NiAg2Mn2O6 (R3), at 6 GPa
functional: DFT (PBEsol)
mean atomic volume: 10.7 A^3/atom

La2Na2SbCl5 (I4/mmm), P = 2 GPa
functional: r²SCAN+D3(BJ)
dilatation ΔV/V: -8.010 %

C13H12N2O2 (P-1), +2.4% biaxial strain parallel to (001)
functional: r²SCAN+D3(BJ)
directional harmonic mean hole mass ⟨1/mh*⟩⁻¹: 4.546 m_e
E_strained − E_unstrained: 0.340 meV per atom
average in-plane normal stress (+ tensile, − compressive): 0.362 GPa

Ca2Zn2GeSn (P-6m2)
functional: r2SCAN meta-GGA
mean atomic volume: 23.4 A^3/atom

RhCaF6 (R-3m)
functional: HSE06 hybrid DFT
net spin moment: 0.12 μB per atom

elemental antimony (Fm-3m)
functional: SevenNet-l3i5 (machine-learned potential)
mean atomic volume: 27.4 A^3/atom
experiment: volume 24.49 Å³/atom (diffraction)

Y2SiCrO8 (I-4), fixed Y2SiMoO8 cell
functional: HSE06 hybrid DFT
calculated energy gap: 2.20 eV

L12 Co3Ti (Pm-3m), +1.5% axial strain in the [111] direction
functional: r2SCAN meta-GGA
remark: doubtful
net spin moment: 0.70 μB per atom

Co3WSi5 (I-4m2)
functional: SCAN+rVV10
mean atomic volume: 13.0 A^3/atom

Cu7Ti3 (C2/m)
functional: r2SCAN meta-GGA
remark: doubtful: it includes the strain energy of another functional's geometry
E_f: 0.00 eV/atom

Nb2Ta6Sc (P-3m1), -2% axial strain in the [11-20] direction
functional: r2SCAN meta-GGA
mean atomic volume: 18.5 A^3/atom

Mn2Rb3CsSb4 (Amm2)
functional: TASK
net spin moment: 0.80 μB per atom